Simulation summary

HSE06 run on β-tin in I41/amd, No. 141, -0.8% (100) biaxial strain finished: mean atomic volume = 27.1 Å^3/atom; vs observed: unstrained Sn (I41/amd): volume 27.05 Å³/atom (diffraction)
r²SCAN run on RbNaMg2As2 in P4mm, No. 99 finished: mean atomic volume = 27.0 Å^3/atom
rev-vdW-DF2 run on RuIr3 in Cmmm finished: mean atomic volume = 14.1 Å^3/atom
OFR2 run on CaNiPN in P4/nmm, No. 129 finished: mean atomic volume = 13.3 Å^3/atom